First-principles data

Crystal & Space group & System & Functional & Remark & Calculated band gap E_g [eV] & experiment \\
\hline
La3Sc & - & (0001) slab, ca. 8 Å thick & AM05 & - & 0.00 & - \\
RuC2 (100) & Pmmn & 6.4 Å thick film & optB88-vdW & - & 0.00 & - \\
bcc Sb & - & - & revPBE & - & 0.00 & Sb (amorphous): band gap 0.1 eV \\
Al2CO (11-20) & R3m & 9.7 Å thick film & DFT-PBEsol & doubtful: the gap is so narrow that the bands may be crossed or inverted & 0.07 & - \\
Li2MgPb & P63/mmc & (0001) surface, 8.6 Å film & HSEsol & - & 0.00 & - \\
MgWO4 (110) & I41/amd & 9.5 Å thick film & PBE0@PBE & - & 6.36 & bulk MgWO4 (P2/c): band gap 4.95 eV (77 K, excitation threshold of thermally stimulated luminescence) \\
GeSb2Se2Te2 & R3m & - & rVV10 & - & 0.33 & - \\
rock-salt SnSe & Fm-3m & (110) surface, 6.3 Å film & hybrid DFT (HSE06) & - & 0.00 & bulk SnSe (orthorhombic distorted rocksalt): band gap 0.9 eV \\
ordered WS1.5Se0.5 & Cm & nanosheet, 2-layer stack & hybrid DFT (HSE06) & - & 1.85 & - \\
As2S3 & P-1 & sheet, 2 layers & HSE06@PBE & - & 2.84 & bulk As2S3 (phase not stated): band gap 2.5 eV (single crystal, indirect, optical absorption) \\
ordered Sr0.5Ca0.5SnO3 & Fm-3m & - & PBE+D3 & - & 0.92 & - \\
hafnon (HfSiO4) & - & (110) facet, 11.6 Å thick film & DFT-PBEsol & - & 4.60 & bulk HfSiO4 (amorphous): band gap 6.0 eV \\
GaSe & P-6m2 & nanosheet, 1-layer & MS2 & - & 2.49 & GaSe (single tetralayer (Se-Ga-Ga-Se), P-6m2): optical gap 3.3 eV (monolayer, cathodoluminescence) \\
B11 ZrAg (100) & P4/nmm & 6.9 Å thick film & DFT (LDA) & - & 0.00 & - \\
ordered In0.5Al0.5P0.5As0.5 (11-20) & R3m & 8.1 Å thick film & HSE06@PBE & - & 1.92 & - \\
KYS2 & R-3m & (11-20) surface, 4.1 Å film & DFT-PBE & - & 3.03 & KYS2 (R-3m): band gap 4.01 eV (doped, band edge in photoluminescence excitation) \\
wurtzite MgTe (10-10) & - & 15.8 Å thick film & r²SCAN+D4 & - & 3.08 & bulk MgTe (β, wurtzite, P63mc): band gap 3.49 eV (direct) \\
ordered MgS0.8Se0.2 & R3m & - & hybrid DFT (HSE06) & - & 3.76 & - \\
marcasite-type RuP2 & Pnnm & - & DFT-PBE & - & 0.46 & optical gap 1.0 eV (ceramic, 298 K, approximate, sintered, diffuse reflectance) \\
B1 PbTe (110) & - & 13.7 Å thick film & r²SCAN+rVV10 & - & 0.95 & bulk PbTe (rock salt, Fm-3m): band gap 0.32 eV (300 K, earlier experiment) \\
Sn3SiS8 & C2 & - & DFT (r2SCAN) & - & 2.48 & - \\
CdI2-type SnSe2 & - & nanosheet, 3-layer stack & HSE06@PBE & - & 1.21 & bulk SnSe2 (P-3m1): band gap 1.02 eV \\
Si-I & - & - & DFT (r2SCAN) & - & 0.78 & band gap 1.12 eV (diamond structure) \\
WMoTe4 & C2/m & sheet, 2 layers & HSE06@PBE & - & 1.43 & - \\